Computed values

monoclinic Ba₂Sr₂Sn₃Si₅ (Cm) | r²SCAN | shortest Ba nearest-neighbour distance 3.141 Å | d_max from Ba to its first coordination shell 3.479 Å
cubic HfSc₃N₄ (Pm3̄m), +3% [001] uniaxial strain, lateral dimensions fixed | WC | DOS near EF (about ±0.2 eV) 0.152 states/eV per atom
TiAl3 (Pmm2) | GGA-PBE | S-wave velocity of the polycrystalline material 4.371 km s⁻¹ | Debye temperature from elastic constants 569.3 K [experiment: TiAl3 (I4/mmm): Debye temperature = 681 K (single crystal, 295 K, from elastic constants, ultrasonic velocities)]
tetragonal TaNbC₂ (P4/mmm) | WC | DOS near EF (about ±0.2 eV) 0.338 states/eV per atom | mean magnitude of the group velocity on the Fermi surface 8.612 10⁵ m/s
MgZn2O3 (Cm), +2% biaxial strain in the (010) plane | rigid-ion Morse (force field) | strain-induced change in total energy 4.565 meV atom⁻¹ | mean in-plane stress σ∥ (positive = tensile) 3.255 GPa
CeO2 (I41/amd) | CHGNet 0.3.0 (machine-learned potential) | cell volume per atom 18.2 Å³ per atom [experiment: CeO2 (Fm-3m): volume = 13.20 Å³/atom (diffraction)]
MgIr2O4 (Fd-3m), +3% biaxial strain in the (001) plane | GGA-PBEsol (remark: without LO-TO splitting) | ω_max(Γ) 551 cm^-1
rhombohedral PbSnAs₂ (R3m) | PBE+D3 (remark: doubtful: it includes the strain energy of another functional's geometry) | formation energy from the elements 0.04 eV atom⁻¹